TiMoN$_2$ (No. 194), (0001)-plane biaxial strain: +2% by LDA -> lattice strain perpendicular to the (0001) planes -0.972 %
Ti$_2$N$_2$O (No. 36), uniaxially strained by -4.5% along [100], zero transverse strain by GW (G0W0@PBE) -> calculated band gap 3.54 eV
NbWAl$_{10}$ (No. 149) by MACE-MPA-0 (machine-learned potential) -> B$_0$ 143 GPa
L12 Ni$_3$Fe, (001)-plane biaxial strain: -1.5% by PET-OMat-S (machine-learned potential) -> mean atomic volume 10.8 A^3/atom [experiment: unstrained Ni3Fe (Pm-3m): volume = 11.14 Å³/atom (diffraction)]
Cs$_2$TaNbO$_6$ (No. 25), biaxially strained by -3.6% in the (001) plane, cell otherwise fixed by PBE -> calculated smallest direct gap 2.720 eV
SnPtSe$_4$, isolated sheet, in-plane strain: +1%, biaxial by PET-OMAD-S (machine-learned potential) -> strain energy 1.925 meV atom⁻¹, avg. in-plane σ$_{2D}$ (tension > 0) 0.744 N/m
InGa$_2$AlP$_4$ (No. 38) by PBEsol -> mean atomic volume 21.4 A^3/atom
tetragonal Hf₂SrBaO₆ (P4/mmm, #123), [110] axis strained by +2%, remaining dimensions unchanged by PBE (remark: doubtful: the cells may differ in a second way, such as a distortion that only some of them made, so their differences needn't come from the stated change) -> mean distance to the closest neighbouring atom 2.252 angstrom, shortest Sr–X distance (X in the first shell) 2.819 angstrom, longest Sr bond length in the first coordination shell 3.098 angstrom
WMoS6 (P4/mmm) by PET-MAD-S 1.6 (machine-learned potential) -> mean atomic volume 25.3 A^3/atom
RuNi (No. 123), -1.5% axial strain in the [100] direction by PBEsol -> minimum optical phonon frequency ω$_{min}$ at the Γ point (imaginary modes negative) 185.3 1/cm
Ga$_5$As$_4$Sb (No. 44), (010)-plane biaxial strain: +1% by PBEsol -> longest As bond length in the first coordination shell 2.492 angstrom, lattice strain perpendicular to the (010) planes -0.487 %
In$_2$GaAlN$_4$ (No. 156), (11$\bar{2}$0)-plane biaxial strain: +1.5% by HSE06@PBE -> calculated band gap 1.33 eV